First-principles data

crystal; symmetry; method; remark; result; expt.
O2Si; No. 43; r²SCAN0; -; "calculated smallest valence-to-conduction band separation at the same k-point 8.89 eV; ρ 2.56 g/cm3"; "O2Si (P42/mnm): optical gap = 8.75 eV (single crystal, 290 K, optical absorption threshold); O2Si (low-tridymite): density = 2.26 g/cm³ (298 K)"
BaAgP7; P21; HSE; -; calculated smallest valence-to-conduction band separation at the same k-point 2.40 eV; -
O6TaYZr; No. 15; r²SCAN; -; calculated smallest valence-to-conduction band separation at the same k-point 4.04 eV; -
Sr7Fe2O10; R-3m; r²SCAN; -; calculated smallest valence-to-conduction band separation at the same k-point 1.06 eV; -
Br3I2Nb; No. 194; HSE; -; calculated smallest valence-to-conduction band separation at the same k-point 2.16 eV; -
LiS2Sm; No. 164; HSE; 4f levels left out; calculated smallest valence-to-conduction band separation at the same k-point 3.01 eV; -
Br4Cs2Pd; No. 136; HSE; -; calculated smallest valence-to-conduction band separation at the same k-point 2.68 eV; -
B2Cu2S5Zn; No. 1; HSE; -; calculated smallest valence-to-conduction band separation at the same k-point 3.14 eV; -
CuS7Se2; No. 5; GGA-PBE; -; calculated smallest valence-to-conduction band separation at the same k-point 1.26 eV; -
Li2V4O9; P4/n; r²SCAN+U+rVV10; -; calculated smallest valence-to-conduction band separation at the same k-point 2.40 eV; -
LiSe2Tl; No. 164; HSEsol; -; "calculated smallest valence-to-conduction band separation at the same k-point 1.24 eV; calculated band gap with SOC 0.70 eV; ρ 7.02 g/cm3; signed distance to the hull of all other phases (positive above) 118 meV/atom"; -
NaAgZr2F11; P-1; GGA-PBE; -; calculated smallest valence-to-conduction band separation at the same k-point 0.79 eV; -
Ni6O8Si; No. 225; r²SCAN+U; -; calculated smallest valence-to-conduction band separation at the same k-point 3.84 eV; -
Cs2GeI4; Fmm2; HSE; -; calculated smallest valence-to-conduction band separation at the same k-point 1.41 eV; -
BNaO4Si; No. 82; r²SCAN; -; calculated smallest valence-to-conduction band separation at the same k-point 6.69 eV; -
BeK4Sb2; No. 166; HSE; -; calculated smallest valence-to-conduction band separation at the same k-point 1.69 eV; -
Cl2Ti; No. 164; HSE; -; "calculated smallest valence-to-conduction band separation at the same k-point 2.90 eV; ρ 2.48 g/cm3"; Cl2Ti (C6, P-3m1): density = 3.13 g/cm³
CrMnO4; No. 29; r²SCANh; -; "calculated smallest valence-to-conduction band separation at the same k-point 1.43 eV; ρ 4.93 g/cm3"; -
CdPbTe4Tl2; No. 23; HSE; -; calculated smallest valence-to-conduction band separation at the same k-point 0.49 eV; -
Cs2SXe6; No. 225; HSE; -; calculated smallest valence-to-conduction band separation at the same k-point 0.20 eV; -
Rb2ZrF6; Fm-3m; r²SCAN0; -; "calculated smallest valence-to-conduction band separation at the same k-point 10.75 eV; ρ 3.66 g/cm3; signed distance to the hull of all other phases (positive above) 66 meV/atom"; -
Be2La2O5; No. 15; HSE; -; "calculated smallest valence-to-conduction band separation at the same k-point 5.78 eV; ρ 6.11 g/cm3"; density = 6.061 g/cm³ (monoclinic, single crystal, X-ray density, X-ray diffraction)
FeO6TaTi; No. 113; GGA-PBE; -; calculated smallest valence-to-conduction band separation at the same k-point 0.95 eV; -
LiO5SiV; No. 67; r²SCAN+U; -; calculated smallest valence-to-conduction band separation at the same k-point 2.22 eV; -